Computed values

We ran DFT (r2SCAN) on pyrite-type PtSb2 (Pa-3) and found that its density of electronic states g(E) within roughly 0.4 eV on either side of the Fermi level is 0.129 states/eV per atom.

When ZrHfS3Se (P3m1) (uniaxially strained by +1% along [0001]) is calculated with PBE+D3(BJ) (remark: without LO-TO splitting), the highest Γ-point phonon frequency is 331 1/cm.

When ScIn3O6 (R3) is calculated with DFT (PBE), the unit cell dimension a is 5.523 Å, the c is 14.71 Å, the density ρ is 6.222 g/cm3 and the average nearest-neighbor distance is 2.127 Å.

When KScPb2O6 (Amm2) (at 10 GPa) is calculated with DFT (r2SCAN), the unit cell dimension a is 8.267 Å, the b-axis length is 5.760 Å, the c is 5.895 Å, the density ρ is 7.034 g/cm3, the average nearest-neighbor distance is 2.127 Å and the average distance from the Pb site to its 6 nearest neighbors is 2.105 Å.

Measurements on InAs (F-43m) find a formation enthalpy of -58.6 kJ/mol (298 K). When WZ InAs is calculated with LAK, the heat of formation is -0.4 eV per atom.

When Co3Pd (Pm-3m) is calculated with DFT (PBEsol), the Debye temperature ΘD from the average sound velocity is 479.6 K.

We ran PBE+D3(BJ) on ordered Sn0.5Si0.5O2 (Cmmm) (-3% biaxial (001) strain at constant perpendicular cell length) and found that its calculated Eg^dir is 2.504 eV.

Measurements on SiC (P3m1) find a volume of 10.34 Å³/atom (diffraction). We ran MEAM (force field) on 57R-SiC (R3m) and found that its volume is 10 Å³/atom.

We ran DFT (r2SCAN) on marcasite RuP2 (uniaxially strained by +2% along [100]) and found that its calculated Eg^dir is 1.083 eV.

When Pt2Ni2GeSi3 (Pm) (uniaxially strained by -0.8% along [010]) is calculated with MACE-MPA-0 (machine-learned potential), the volume is 14 Å³/atom.

We ran HSE06@PBE on PdHgO2 (Pmna) and found that its calculated Eg^dir is 1.153 eV.

We ran PET-MAD-S 1.6+D3(BJ) (machine-learned potential) on NaKSe (P4/nmm) and found that its c44 is 9.17 GPa, its νH is 0.287, its longitudinal sound velocity vl (polycrystalline) is 3.779 km/s, its polycrystalline shear wave velocity is 2.066 km/s and its Debye temperature ΘD from the average sound velocity is 219.7 K.

When a freestanding sheet of CaCl2 (+3% in-plane uniaxial strain perpendicular to the shortest lattice vector, other dimensions fixed) is calculated with HSE06@PBE, the electron affinity (EA) is 1.6 eV.

When InLaSb (I41md) (1.5 GPa) is calculated with DFT (PBE), the unit cell dimension a is 4.310 Å, the c is 19.78 Å, the density ρ is 6.788 g/cm3, the average nearest-neighbor distance is 3.032 Å, the shortest center-to-vertex distance in the In coordination polyhedron is 2.894 Å and the maximum distance from In to its first-shell neighbors is 3.013 Å.

When B2NP (Amm2) (2 GPa) is calculated with r2SCAN+D3(BJ), the maximum distance from N to its first-shell neighbors is 1.583 Å and the volumetric strain is -5.728 %.

When PdPtS4 (P21/c) is calculated with rev-vdW-DF2, the heat of formation is -0.4 eV per atom.

We ran DFT-LDA on a freestanding sheet of InBr and found that its E_vac − E_VBM is 5.1 eV.

When CrVO4-type PVO4 (Cmcm) (-3.6% uniaxial deformation along [100], cell otherwise fixed) is calculated with DFT (r2SCAN) (remark: not the ground state), the calculated band-gap energy is 0.5 eV.

When Cu3PTe4 (I-42m) (+2% biaxial (100) strain at constant perpendicular cell length) is calculated with DFT (PBEsol), the density of electronic states g(E) within roughly 0.2 eV on either side of the Fermi level is 0.258 states/eV per atom, the elastic strain energy is 7.581 meV atom⁻¹ and the mean in-plane stress (negative in compression) is 2.409 GPa.

When Au3AsS3 (R3c) is calculated with DFT (PBEsol), the bulk modulus B is 36 GPa.

When PbFe2HfO6 (R3) is calculated with DFT (PBE) (remark: doubtful), the conduction-band effective mass is 7.86 m0.

When MnVZr (Imma) (uniaxially strained by +0.75% along [010]) is calculated with MACE-MPA-0 (machine-learned potential), the volume is 15 Å³/atom.

When BiTaO2Se2 (P3m1) is calculated with PBE+D3(BJ), the density ρ is 8.549 g/cm3, the average nearest-neighbor distance is 2.418 Å, the unit cell dimension a is 3.285 Å, the c is 12.05 Å and the average distance from the O site to its 3 nearest neighbors is 2.194 Å.

We ran HSE06@PBE on rhombohedral NbKO3 (+0.8% isotropic strain within the (0001) plane) and found that its calculated Eg^dir is 5.289 eV.